According to EDIP (force field), 21R-SiC (R3m) (at 2 GPa) has a volume of 10.3 Å³ per atom. Measurements on SiC (P3m1) at ambient pressure find a volume of 10.33 Å³/atom (diffraction).

According to SevenNet-l3i5 (machine-learned potential), BaPtBiO6 (P-31m) has a volume of 16.9 Å³ per atom.

According to r²SCAN, CdLa3O4 (Pm-3m) has a volume of 16.8 Å³ per atom.

According to BEEF-vdW, alpha-cristobalite silicon dioxide has a volume of 14.5 Å³ per atom. In the lab, it shows a volume of 14.35 Å³/atom (diffraction).

According to MEAM (force field), FePt5 (C2/m) ((100)-plane biaxial strain: -2%) has a volume of 14.4 Å³ per atom.

According to r²SCAN, Ba2Cl6Cu (I4/mmm) has a volume of 25.2 Å³ per atom.

At the SevenNet-0 (machine-learned potential) level, Cd8SSe7 (P3m1) shows a volume of 29.5 Å³ per atom.

At the GGA-PBEsol level, CaGeLi (P63/mmc) shows a volume of 21.0 Å³ per atom.

According to MACE-MPA-0 (machine-learned potential), SrCoAl2 (Cmcm) has a volume of 20.7 Å³ per atom.

According to r²SCAN, CGe7 (P-43m) ((111)-plane biaxial strain: +1.6%) has a volume of 20.3 Å³ per atom.

According to LDA, Mn2Ta2CSi2 (I4/mmm) has a volume of 12.3 Å³ per atom.

At the GGA-PBEsol level, titanium tritelluride (P4/mmm) shows a volume of 27.4 Å³ per atom.

At the vdW-DF2 level, C2Cr2N3Ti3 (I4mm) (P = 8 GPa) (remark: doubtful) shows a volume of 9.7 Å³ per atom.

According to GGA-PBEsol, BaSe2Te (P4mm) has a volume of 30.4 Å³ per atom.

According to r²SCAN, CGd2N2O2 (P-3m1) ((0001)-plane biaxial strain: -1.6%) has a volume of 14.2 Å³ per atom.

At the WC level, Al3Se2Te2 (C2/m) ((100)-plane biaxial strain: -0.75%) shows a volume of 23.3 Å³ per atom.